Task: estimate the rev-vdW-DF2 result for K6O2S (P-31m, No. 162) (at 6 GPa).
Answer: volume 23 Å³/atom

Task: estimate the SevenNet-0 (machine-learned potential) result for CsF7GaLu (Amm2, No. 38).
Answer: volume 15 Å³/atom

Task: estimate the HISS result for hexagonal Gd2O3.
Answer: volume 14 Å³/atom
Experimentally, Gd2O3 (Ia-3) has a volume of 15.70 Å³/atom (diffraction).

Q: What does r2SCAN+SOC give for Hg2Mg2S3Se (Pmm2, No. 25)?
A: The volume is 25 Å³/atom.

Task: estimate the r2SCAN result for Cs2S3TeY2 (P3m1, No. 156) (-1.5% biaxial strain in the (0001) plane).
Answer: volume 31 Å³/atom

Q: What does r2SCAN+rVV10 give for Mo2SSe2Te (P3m1, No. 156)?
A: The volume is 21 Å³/atom.

Task: estimate the Stillinger-Weber (force field) result for greenockite (CdS) (at 1.5 GPa).
Answer: volume 24 Å³/atom
In the lab, CdS (P63mc) at ambient pressure shows a volume of 25.12 Å³/atom (diffraction).

Task: estimate the PBEsol result for LaNi2As2 (I4/mmm) (-0.75% biaxial strain in the (001) plane).
Answer: volume 17 Å³/atom